According to r2SCAN+rVV10, ZnCd₂Hg₂Te₅ (C2) has a volume of 33 Å³ per atom. According to DFT-r2SCAN, PtTiSi (Pnma) has a volume of 15 Å³ per atom. At the HSE06+D3 level, SnHgB₄C₁₆N₁₆ (P3̄m1) shows a volume of 17 Å³ per atom. At the rev-vdW-DF2 level, AlZnSr₂ (R3m) shows a volume of 35 Å³ per atom. According to DFT-r2SCAN, Ba₃LiN (C2/m) has a volume of 40 Å³ per atom. According to r2SCANh, TaBi₂YO₇ (Imma) has a volume of 14 Å³ per atom. According to DFT-r2SCAN, BeRh₆Ce₂ (Fm3̄m) has a volume of 16 Å³ per atom. According to DFT-r2SCAN, Zr₃NaN₄ (R3̄m) has a volume of 13 Å³ per atom. Experimentally, ZrRu (Pm-3m) has a volume of 17.21 Å³/atom (diffraction). At the DFT-r2SCAN level, B2 ZrRu (Pm-3m) shows a volume of 17 Å³ per atom. According to HSEsol, RhBi₈Y₇Ca₈Se₃₂ (C2/m) has a volume of 28 Å³ per atom. According to DFT-r2SCAN, Pt₄La₂B (P2₁/m) (spin polarization neglected) has a volume of 20 Å³ per atom. At the DFT-r2SCAN level, Pd₄Ca₃As₄ (Immm) shows a volume of 20 Å³ per atom. In experiments on Ba2CaB2O6 (C2/m), the volume is 13.76 Å³/atom (diffraction). At the DFT-HSE06 level, Ba₂CaB₂O₆ (C2/m) shows a volume of 14 Å³ per atom. According to r2SCAN+rVV10, Hg7Cd8PtSe8S8 (P1) (no spin) has a volume of 26 Å³ per atom. At the r2SCAN+rVV10 level, BiPbS₂F (P4/nmm) shows a volume of 22 Å³ per atom. As measured, HgCu2GeS4 (I-42m) has a volume of 19.84 Å³/atom (diffraction). According to r2SCAN+rVV10, stannite HgCu₂GeS₄ has a volume of 20 Å³ per atom. At the DFT-r2SCAN level, YMn6Sn6 (P6/mmm) shows a volume of 20 Å³ per atom. At the DFT-r2SCAN level, Ti₆ON₂ (P4₂/mnm) shows a volume of 12 Å³ per atom. According to DFT-HSE06, Be₂MgSe₃ (Cc) has a volume of 20 Å³ per atom. In experiments on La3NbO7 (Pnma), the volume is 14.94 Å³/atom (diffraction). According to DFT-r2SCAN, La3NbO7 (Pnma) has a volume of 15 Å³ per atom. At the r2SCAN+rVV10 level, Ga₂BeTe₄ (I4̄) shows a volume of 28 Å³ per atom. According to DFT-r2SCAN, Sc5C (C2/m) has a volume of 22 Å³ per atom. Experiment gives Mo2ZrO8 (C2/c) a volume of 13.00 Å³/atom (diffraction). According to r2SCAN+rVV10, alpha-Mo₂ZrO₈ has a volume of 15 Å³ per atom. According to DFT-r2SCAN, ZnCo₁₆Si₁₅ (Fm3̄m) has a volume of 11 Å³ per atom. At the r2SCAN+U level, WNb₁₇Ti₆O₃₆ (P1) shows a volume of 13 Å³ per atom. According to PBE0, VPb₇Li₈K₈F₄₈ (P312) has a volume of 17 Å³ per atom. According to DFT-r2SCAN, HgAg₂SiO₄ (P2₁2₁2₁) (spin polarization neglected) has a volume of 14 Å³ per atom. According to r2SCAN+U, CaVP₂O₈ (C2/m) has a volume of 12 Å³ per atom. According to DFT-r2SCAN, PtIr₃La₆ (R3) has a volume of 27 Å³ per atom. At the DFT-r2SCAN level, Pb₃TlY₂ (Cmmm) shows a volume of 28 Å³ per atom. According to DFT-r2SCAN, Nb₃₆N₃₅S (P3̄m1) (spin polarization neglected) has a volume of 11 Å³ per atom. According to DFT-r2SCAN, Ni₃Cu₃Li₄Te₂O₁₆ (R32) has a volume of 10 Å³ per atom.